When zirconium dodecaboride in #225 is calculated with DFT (r2SCAN), the bulk modulus B0 is 239 GPa. In the lab, ZrB12 (Fm-3m) shows a bulk modulus of 234 GPa (from elastic constants measured at low temperature). When Co2Al3 in #139 is calculated with r2SCAN+rVV10, the bulk modulus B0 is 164 GPa.